Calculated properties

Al3NPAs (P3m1, No. 156)
functional: PBEsol
volume per atom: 17.5 Å³/atom

HfZr3Se8 (R-3m, No. 166)
functional: r²SCAN
volume per atom: 22.4 Å³/atom

LiBiS2 (P4/mmm, No. 123), +1.5% equibiaxial strain in (001)
functional: PBE
volume per atom: 22.4 Å³/atom

tetragonal TiRh, +3.6% equibiaxial strain in (001)
functional: SevenNet-0 (machine-learned potential)
volume per atom: 15.1 Å³/atom
observed: unstrained TiRh (P4/mmm): volume = 14.60 Å³/atom (diffraction)

Rb4HCl3 (I4/mmm)
functional: PET-OMat-S (machine-learned potential)
volume per atom: 35.9 Å³/atom

La3NaAu2O6 (C2/m, No. 12)
functional: MACE-MPA-0 (machine-learned potential)
volume per atom: 19.8 Å³/atom

Al2PAs (R3m)
functional: PBE
volume per atom: 22.2 Å³/atom

19H-silicon carbide (P3m1, No. 156), +1.5% equibiaxial strain in (0001)
functional: Tersoff (force field)
volume per atom: 10.6 Å³/atom
observed: unstrained SiC (P3m1): volume = 10.34 Å³/atom (diffraction)

cubic germanium telluride
functional: LDA
volume per atom: 25.4 Å³/atom
observed: volume = 26.81 Å³/atom (diffraction)

orthorhombic strontium fluoride
functional: PBE
volume per atom: 15.4 Å³/atom
observed: SrF2 (Fm-3m): volume = 15.54 Å³/atom (diffraction)

stannite Cu2CdSnS4 (I-42m)
functional: PBE
volume per atom: 21.9 Å³/atom

Fe3NiAs4 (Pm, No. 6)
functional: SevenNet-l3i5 (machine-learned potential)
volume per atom: 13.5 Å³/atom